Simulation summary

zinc blende gallium arsenide (space group F-43m) was studied in PBE (remark: without LO-TO splitting), where its highest-frequency Γ mode without LO–TO splitting equals 257 1/cm. In experiments on it, the highest zone-centre phonon is 268.2 cm⁻¹ (far-infrared ellipsometry). monoclinic W<sub>4</sub>S<sub>3</sub>Se<sub>4</sub>Te (space group Cm) (-0.8% uniaxial strain along [010]) was studied in GFN1-xTB (tight binding), where its V/N equals 18 Å³ per atom. tetragonal SnCuNaN<sub>2</sub> (space group P-4m2) was studied in PET-MAD-S 1.6 (machine-learned potential), where its V/N equals 15 Å³ per atom. tetrataenite (FeNi) (+1.5% uniaxial strain along [001]) was studied in PBE, where its lattice parameter along the a axis equals 2.504 angstrom, its lattice constant c equals 3.629 angstrom, its ρ equals 8.359 g/cm^3, its mean distance to the closest neighbouring atom equals 2.504 angstrom, its shortest Ni–neighbor distance in the first coordination shell equals 2.504 angstrom and its maximum distance from Ni to its first-shell neighbors equals 2.535 angstrom. When unstrained FeNi (tetrataenite, P4/mmm) is measured, the density is 8.28 g/cm³. When unstrained FeNi (tetrataenite, tetraauricupride type, P4/mmm) is measured, a = 2.533, c = 3.582 Å (primitive tetragonal cell, Z=1). cubic dipotassium sodium hexafluoroaluminate (space group Fm-3m) (+1% biaxial strain in the (111) plane) was studied in PBE, where its m<sub>e</sub>* equals 0.54 m_e. Within vdW-DF-cx, hexagonal Al<sub>2</sub>PI (space group P-6m2) is found to have an average DOS within approximately ±0.2 eV of the Fermi level of 0.368 states/eV per atom. Within PBE, orthorhombic CoFe<sub>3</sub> (space group Cmmm) is found to have a total magnetic moment per atom of 2.1 μ_B/atom. Experimentally, CoFe3 (phase not stated) has a saturation moment per atom of 2.5 μB (approximate peak value of Fe-Co alloys near this composition). orthorhombic SnPbSTe (space group Pmm2) (-0.5% biaxial strain in the (001) plane) was studied in LDA, where its V/N equals 29 Å³ per atom.